First-principles data

PBE+D3(BJ) gives ordered Ge₀.₉Si₀.₁ (I4̄m2, no. 119) (sheared by +1.5% between the [100] and [001] axes) (remark: without LO-TO splitting) a top zone-centre optical mode of 386 cm⁻¹. BLYP gives BaPd₂PAs (P4mm, no. 99) a computed band-gap energy of 0.00 eV. revPBE gives ordered CsPbCl₁.₅Br₁.₅ (Pmm2, no. 25) (remark: doubtful: it includes the strain energy of another functional's geometry) an E_form of -1.64 eV per atom. r2SCAN gives Y₃TiO₆ (P6̄2m, no. 189) (under biaxial strain of +1.5% in the (0001) plane) a net spin moment of 0.08 Bohr magnetons per atom. r2SCAN+D3(BJ)-ATM predicts that α-quartz SiO2 (P3221) (remark: without LO-TO splitting) has a top zone-centre optical mode of 1161 cm⁻¹. Experimentally, SiO2 (P3221) has a highest zone-centre phonon of 1157 cm⁻¹ (1.5 K, infrared reflectivity fit). PBE gives Sc5Al2N7 (R-3m) (+4.5% uniaxial strain along [11-20], other dimensions held) a computed band-gap energy of 0.30 eV. PBEsol gives ordered NbW₀.₅Mo₀.₅S₄ (P3m1, no. 156) (remark: doubtful) a density of electronic states g(E) within roughly 0.4 eV on either side of the Fermi level of 0.350 states/eV per atom. MACE-MPA-0 (machine-learned potential) predicts that ordered PbZr₀.₅Ti₀.₅O₃ (P4/mmm, no. 123) (at a pressure of 2.5 GPa) has a volume per atom of 13.5 Å^3/atom. PET-OMat-S+D3(BJ) (machine-learned potential) predicts that SnGeO₃ (C2/m, no. 12) (under biaxial strain of +1.5% in the (001) plane) has a strain energy per atom of 3.511 meV per atom and an average in-plane stress (tensile positive) of 2.771 GPa. PBEsol predicts that Ga₃AsP₂O₁₂ (C2, no. 5) (under biaxial strain of +1.6% in the (100) plane) has a strain energy per atom of 1.621 meV per atom and an average in-plane stress (tensile positive) of 1.216 GPa. r2SCAN gives monoclinic Na₂CO₃ (under biaxial strain of -1.5% in the (001) plane) a strain energy per atom of 2.072 meV per atom and an average in-plane stress (tensile positive) of -2.000 GPa. LDA gives YGa₅N₆ (P3̄m1, no. 164) an effective mass of electrons of 0.24 m_0. MACE-MPA-0+D3(BJ) (machine-learned potential) predicts that ordered Bi₂S₁.₅Te₁.₅ (R3m, no. 160) has a volume per atom of 29.6 Å^3/atom. HSE06 gives ScTaO₄ (Cmmm, no. 65) a computed band-gap energy of 4.13 eV. LDA gives CdIn₂Se₂Te₂ (C2, no. 5) ([100] axis strained uniaxially by +1.5%) a computed Eg^dir of 0.640 eV. PBEsol gives Ba2CeMoS6 (P4/mmm) an E_form of -1.42 eV per atom. PBE gives TiTa₂Ge₂Si₄ (C2, no. 5) a unit-cell parameter a of 4.842 Å, a lattice constant b of 8.410 Å, a c of 6.679 Å, a crystal density of 8.150 g/cm3, a mean nearest-neighbor separation of 2.595 Å and a β (conventional cell) of 90.11 °. r2SCAN gives SrCaSi (Pnma, no. 62) (under biaxial strain of +2% in the (001) plane) a volume per atom of 31.1 Å^3/atom. In experiments on unstrained SrCaSi (Pnma), the volume is 30.63 Å³/atom (diffraction). PBE gives Na₂AuP (Cmcm, no. 63) ([001] axis strained uniaxially by +1%) a computed Eg^dir of 0.349 eV. PBEsol predicts that β-GaAlO₃ (under biaxial strain of +0.75% in the (001) plane) has a strain energy per atom of 1.106 meV per atom. PET-OMat-S (machine-learned potential) gives AgCu3As4S4 (Pm) (-2% biaxial strain in the (001) plane) a volume per atom of 20.2 Å^3/atom. LAK gives NbTiC2 (R-3m) a density of electronic states g(E) within roughly 0.2 eV on either side of the Fermi level of 0.313 states/eV per atom and a mean Fermi speed of 6.430 10⁵ m/s. PET-OMat-S (machine-learned potential) gives Ti₃CN₂ (C2/m, no. 12) (remark: without LO-TO splitting) a top zone-centre optical mode of 683 cm⁻¹. MACE-MPA-0 (machine-learned potential) predicts that TiSnSi₂O₈ (Pm, no. 6) has a bulk modulus B of 223 GPa.